DFT results

[DFT-PBE] trigonal MgCd3S2Se2 in P3m1: volume = 27.3 Å³/atom
[MACE-MPA-0 (machine-learned potential)] rhombohedral BiFeO3 in R3c: volume = 13.1 Å³/atom; vs experimental value: volume 12.48 Å³/atom (diffraction)
[SCAN] cubic KNaGeF6 in F-43m, -1.5% biaxial strain in the (001) plane: volume = 14.2 Å³/atom
[Stillinger-Weber (force field)] trigonal CdZn7S6Te2 in P3m1: volume = 22.7 Å³/atom
[DFT (LDA)] monoclinic Ti2TaNbSe8 in C2/m: volume = 20.5 Å³/atom
[DFT-r2SCAN] orthorhombic CrB, -1% uniaxial strain along [010]: volume = 8.2 Å³/atom; vs experimental value: unstrained CrB (Cmcm): volume 8.50 Å³/atom (diffraction)
[Buckingham (force field)] TiO2 in Fd-3m, -1.6% uniaxial strain along [001]: volume = 25.5 Å³/atom; vs experimental value: unstrained TiO2 (P42/mnm): volume 10.41 Å³/atom (diffraction)
[PET-OMat-S (machine-learned potential)] rock-salt TiC in Fm-3m, at 9 GPa: volume = 9.9 Å³/atom; vs experimental value: TiC (Fm-3m) at ambient pressure: volume 10.13 Å³/atom (diffraction)